Calculated properties

| crystal | symmetry | system | theory | remark | result | experiment |
|---|---|---|---|---|---|---|
| InCu₅Sn₂ | Amm2, orthorhombic | - | r2SCAN | - | V/N 16.2 Å³ per atom | - |
| MgSi2 | R-3m | - | r2SCAN | - | V/N 19.1 Å³ per atom | - |
| MoNb₂Al₉ | Fmmm, orthorhombic | - | PBEsol | - | lowest q = 0 optical phonon frequency ν_opt (minus sign if imaginary) 91.43 1/cm; electron-phonon coupling constant λ 0.564; electron MFP at 300 K 3.365 nm | - |
| HfVSn | I4/mmm, tetragonal | - | AM05 | - | DOS within ~0.4 eV of E_F 0.709 states/eV per atom | - |
| Ta2Ti4CN2 | C2 | - | SevenNet-0 (machine-learned potential) | - | V/N 13.0 Å³ per atom | - |
| Sr₂Cu₂MgO₂S₂ | I4/mmm, tetragonal | - | MACE-MPA-0 (machine-learned potential) | - | lowest q = 0 optical phonon frequency ν_opt (minus sign if imaginary) 49.01 1/cm | - |
| Ni2Ga2Al | P-3m1 | -0.5% biaxial strain in the (0001) plane | PBEsol | - | DOS within ~0.2 eV of E_F 0.264 states/eV per atom; strain energy 0.655 meV atom⁻¹; average in-plane stress (tensile positive) -1.621 GPa | - |
| ZnAu₃ | Pm3̄m, cubic | - | MS2 | - | calculated electronic band gap 0.00 eV | - |
| ordered BaGa₀.₅Al₀.₅ | R3m, rhombohedral | +4.5% biaxial strain in the (0001) plane | LDA | - | V/N 39.6 Å³ per atom | - |
| La₂AsTe | R3̄m, rhombohedral | - | vdW-DF3-opt1 | - | DOS within ~0.2 eV of E_F 0.427 states/eV per atom; average electron speed at the Fermi level 5.670 10⁵ m/s | - |
| AlInWO₆ | P312, trigonal | +2% biaxial strain in the (10-10) plane | HSE06 | - | calculated electronic band gap 3.63 eV | - |
| Zr₂VAl₃ | R3̄m, rhombohedral | +1.2% uniaxial strain along [0001] | r2SCAN | - | lowest q = 0 optical phonon frequency ν_opt (minus sign if imaginary) 142.7 1/cm | - |
| CaLaAgGa | F4̄3m, cubic | on the lattice of CaLaCuGa | HSE06 | - | lowest q = 0 optical phonon frequency ν_opt (minus sign if imaginary) 80.28 1/cm | - |
| Y3LuNi4Sb4 | P-43m | - | r2SCAN+rVV10 | - | V/N 20.6 Å³ per atom | - |
| CGeSi6 | Amm2 | - | LDA | doubtful: it includes the strain energy of another functional's geometry | formation energy per atom 0.23 eV/atom | - |
| Sr4OSe3 | P4/mmm | - | evGW0@PBEsol | - | calculated electronic band gap 3.37 eV | - |
| Ge₅Si | I4̄m2, tetragonal | -0.8% biaxial strain in the (001) plane | HSE06 | - | calculated direct band gap 1.146 eV; strain energy 1.994 meV atom⁻¹; average in-plane stress (tensile positive) -1.315 GPa | - |
| W₃P₂N | R32, rhombohedral | - | HSE06 | doubtful: it includes the strain energy of another functional's geometry | formation energy per atom -0.05 eV/atom | - |
| Cs₂CoS₂F | P3̄m1, trigonal | +1.5% uniaxial strain along [0001] | PBEsol | doubtful | mean electronic dielectric constant ε_∞ 9.312; orientationally averaged refractive index in the long-wavelength limit 3.052 | - |
| MoNiAu₂ | P4mm, tetragonal | - | LDA | - | V/N 14.4 Å³ per atom | - |
| Pd₃Au | I4/mmm, tetragonal | - | optB88-vdW | without LO-TO splitting | highest Γ-point phonon frequency 198 1/cm | - |
| CaAl₄As₄Se | R3m, rhombohedral | - | PET-OMat-S (machine-learned potential) | without LO-TO splitting | highest Γ-point phonon frequency 384 1/cm | - |
| SnBi₂Se₂Te₂ | R3m, rhombohedral | -0.8% biaxial strain in the (0001) plane | optB86b-vdW | - | calculated electronic band gap 0.00 eV | - |
| Sn₅SSe₃Te | R3m, rhombohedral | +0.75% uniaxial strain along [0001] | r2SCAN | - | calculated direct band gap 0.298 eV | - |
| As₃PSe₆ | Pm, monoclinic | - | rVV10 | - | formation energy per atom -0.07 eV/atom | - |
| ordered Sn₀.₅Ge₀.₅ | P3̄m1, trigonal | at 1 GPa | WC | - | DOS within ~0.2 eV of E_F 0.239 states/eV per atom; average electron speed at the Fermi level 4.624 10⁵ m/s | - |
| Sn₃NO₄F₃ | R3, rhombohedral | at 10 GPa | PET-OMAD-S (machine-learned potential) | - | lowest q = 0 optical phonon frequency ν_opt (minus sign if imaginary) 74.64 1/cm | - |
| Tl₂ZrCl₄IBr | Cm, monoclinic | - | PET-OMat-S (machine-learned potential) | - | V/N 35.6 Å³ per atom | - |
| NbPdS₂ | P6̄m2, hexagonal | - | HSE06 | - | V/N 17.7 Å³ per atom | - |
| spinel magnesium orthogermanate | - | +3% uniaxial strain along [001], other dimensions held | PET-OMAD-S (machine-learned potential) | without LO-TO splitting | highest Γ-point phonon frequency 728 1/cm | unstrained Mg2GeO4 (Fd-3m): highest zone-centre phonon = 777 cm⁻¹ (powder, Raman) |
| defect chalcopyrite manganese thiogallate | - | - | HSE06 | - | formation energy per atom -0.94 eV/atom | - |
| ordered Ge₀.₂Si₀.₈ | Imm2, orthorhombic | - | revTPSS | - | calculated direct band gap 0.745 eV | - |